Within revTPSS, Co4C2AsCl in P-6m2, hexagonal (pressurized to 4 GPa) is found to have a N(E) within ~0.2 eV of E_F of 0.405 states/eV per atom.

TaRuCN in Pmm2, orthorhombic (pressurized to 4 GPa) was studied in r²SCAN, where its calculated band gap equals 0.0 eV.

zinc oxide in F-43m, cubic was studied in GGA-PBE (remark: without LO-TO splitting), where its highest Γ-point phonon frequency equals 365 cm-1. Experimentally, ZnO (P63mc) has a highest zone-centre phonon of 552 cm⁻¹ (the silent B1 mode, at 10 K, by inelastic neutron scattering, on a single crystal).

MnFePd3Ni3 in Pmm2, orthorhombic was studied in vdW-DF, where its N(E) within ~0.2 eV of E_F equals 0.694 states/eV per atom, its spin polarization around the Fermi energy equals -44.90 % and its highest spin moment of any atom equals 3.556 μB.

Within GGA-PBEsol, TaTiSi2 in Pmmm, orthorhombic is found to have an average volume per atom of 15 Å³ per atom.

Within LDA, YHf2Ta in Pmm2 (-1.6% biaxial strain in the (001) plane) is found to have a N(E) within ~0.2 eV of E_F of 1.075 states/eV per atom.

Within PBE+D3(BJ), LaYTe6 in Amm2 (+0.5% biaxial strain in the (001) plane) is found to have a lattice parameter along the a axis of 4.351 Å, a unit-cell edge length b of 4.349 Å, a c lattice constant of 25.59 Å, a crystallographic density D_x of 6.812 g/cm3, a nearest-neighbor distance averaged over all atoms of 3.138 Å and a minimum first-shell distance around Te of 3.076 Å.

ordered InP0.75As0.25 in Amm2, orthorhombic ([001] axis strained by +2%, remaining dimensions unchanged) was studied in HSE06@PBE, where its calculated minimum direct band gap equals 0.897 eV.

Ca3Ni7Si4 in Pnnm was studied in GGA-PBE, where its magnetic moment per atom equals 0.0 Bohr magnetons per atom.

B6N5P in Cm, monoclinic ((010) biaxial strain, ε = +1%) was studied in HSE06@PBE, where its calculated minimum direct band gap equals 3.013 eV.

Cu3AgBr4 in P-43m was studied in SCAN, where its electron effective mass equals 0.18 m0.

hcp Co in P63/mmc was studied in vdW-DF, where its calculated band gap equals 0.0 eV. In the lab, it shows a band gap of 0 eV (a metal, no gap).